Calculated properties

| Compound | Symmetry | Theory | Remark | ΔEf [eV per atom] | expt. |
|---|---|---|---|---|---|
| Ce₂GdO₃ | P-3m1, no. 164 | PBEsol | - | -2.95 | - |
| InLiO | P4/mmm, no. 123 | PW91 | - | -1.23 | - |
| M'-YTaO₄ | - | SevenNet-l3i5+D3(BJ) (machine-learned potential) | - | -3.31 | formation enthalpy = -3.571 eV/atom (M' monoclinic, powder, 298 K, oxide melt solution calorimetry with literature oxide enthalpies) |
| CaMgB8 | Pmn21 | RPBE | doubtful: it includes the strain energy of another functional's geometry | -0.20 | - |